Calculated properties

Au3Cu in Pm-3m by r2SCAN+SOC → volume 16.0 Å³ per atom [measured: volume 17.07 Å³/atom (diffraction)]
VRu2Zn in P4/mmm, -1.5% uniaxial strain along [110], other dimensions held by SCAN → density of states within about 0.2 eV of the Fermi level 0.617 states/eV per atom, mean Fermi velocity 3.791 10⁵ m/s
ordered Sn$_{0.25}$Si$_{0.75}$ in R-3m, No. 166, biaxially strained by -3% in the (0001) plane by WC → calculated band gap 0.00 eV
tetragonal ZrTi2AgN in No. 123, +2% uniaxial strain parallel to [110] by MGGAC → density of states within about 0.2 eV of the Fermi level 0.777 states/eV per atom
AuI in C2/m by rVV10 → calculated band gap 0.99 eV
AgNiTe$_2$ in R-3m, No. 166 by AM05 → volume 20.7 Å³ per atom
HgScOSe in C2/m by DFT (PBEsol) → transverse speed of sound in a polycrystal 1.842 km/s, elastic Debye temperature 231.0 K
Li$_2$Mg$_2$TlGaO$_6$ in C2, No. 5 by optB86b-vdW → hole mass (harmonic mean over directions) 1.060 m_e
Ca$_2$La$_4$Sn$_2$CN in I4/mmm, No. 139 by HSE06 hybrid DFT → density of states within about 0.4 eV of the Fermi level 0.262 states/eV per atom, shear modulus (Hill average) 49.69 GPa, Young's modulus (Hill average) 119.5 GPa, highest zone-centre vibration of the computed cell 411.1 cm⁻¹, Poisson's ratio (Hill average) 0.203, longitudinal speed of sound in a polycrystal 4.864 km/s
InAl$_7$N$_5$AsP$_2$ in Pm, No. 6, +2% strain along the [010] axis, no transverse cell relaxation by evGW@r2SCAN → calculated smallest direct gap 0.966 eV
ordered In$_{0.5}$Ga$_{2.5}$Te$_2$ in Cm, No. 8 by DFT (PBEsol) → bulk modulus 43 GPa
Ti$_2$V$_2$C$_3$ in I4/mmm, No. 139 by HSE06 hybrid DFT → calculated band gap 0.00 eV